We ran GGA-PBE on the O6SnSr2Zr(100) surface (P4/mbm) (film thickness 11.6 Å) and found that its conduction band minimum below the vacuum level is 3.71 eV. When a 2D form of 2H-MoTe2 (2 layers thick) is calculated with rev-vdW-DF2, the conduction band minimum below the vacuum level is 4.09 eV. Measurements on MoTe2 (P63/mmc) find an electron affinity of 4.14 eV (film, 5.6 nm, UPS valence edge combined with the Tauc gap). We ran vdW-DF-cx on a sheet of orthorhombic GeS (Pnma) (3 layers) and found that its conduction band minimum below the vacuum level is 3.63 eV. When GeS (Pnma) is measured, the electron affinity is 4.11 eV (photoemission ionisation energy minus band gap). We ran GGA-PBEsol on the (001) surface of monoclinic HfO2 (P21/c) (7.8 Å film) and found that its conduction band minimum below the vacuum level is 3.02 eV. Measurements on HfO2 (phase not stated) find an electron affinity of 2.7 eV. When the rock-salt BrNa(110) surface (Fm-3m) (film thickness 8.4 Å) is calculated with GGA-PBEsol, the conduction band minimum below the vacuum level is 2.35 eV. As measured, BrNa (Fm-3m) has an electron affinity of 0.4 eV (experimental parameter quoted from the review by Poole et al.). When a 2D form of BiSbSeTe2 is calculated with GGA-PBEsol, the conduction band minimum below the vacuum level is 4.47 eV. We ran GGA-PBEsol on the ordered Cd0.2Hg0.2Zn0.6S(11-20) surface (R3m) (film thickness 7.8 Å) and found that its conduction band minimum below the vacuum level is 4.22 eV. When a 2D form of 2H-CdI2 (3 layers thick) is calculated with PBE+D3(BJ), the conduction band minimum below the vacuum level is 3.91 eV. When the ordered Si0.5Ge0.5(001) surface (C2/m) (20.1 Å thick hydrogen-passivated film) is calculated with GGA-PBE, the conduction band minimum below the vacuum level is 3.84 eV. We ran GGA-PBEsol on the (11-20) surface of Al2NP (P3m1) (6.9 Å film) and found that its conduction band minimum below the vacuum level is 3.83 eV. When the ordered Sn0.5Ge0.5Se0.5Te0.5(010) surface (R3m) (film thickness 8.4 Å) is calculated with optB88-vdW, the conduction band minimum below the vacuum level is 4.27 eV. We ran revPBE on the (0001) surface of hexagonal La2O3 (P-3m1) (6.2 Å film) and found that its conduction band minimum below the vacuum level is 1.22 eV. When La2O3 (P-3m1) is measured, the electron affinity is 1.9 eV. When the AlAs2In2Sb(100) surface (Imm2) (film thickness 8.7 Å) is calculated with RPBE, the conduction band minimum below the vacuum level is 3.82 eV. When the O5Ta2(010) surface (Pmmn) (film thickness 19.7 Å) is calculated with GGA-PBE, the conduction band minimum below the vacuum level is 4.43 eV. Experimentally, O5Ta2 (phase not stated) has an electron affinity of 3.3 eV. When a sheet of HfSSe is calculated with r²SCAN, the conduction band minimum below the vacuum level is 5.13 eV. We ran GGA-PBEsol on the (001) surface of keatite (SiO2) (P43212) (4.6 Å film) and found that its conduction band minimum below the vacuum level is 4.87 eV. As measured, SiO2 (phase not stated) has an electron affinity of 0.9 eV.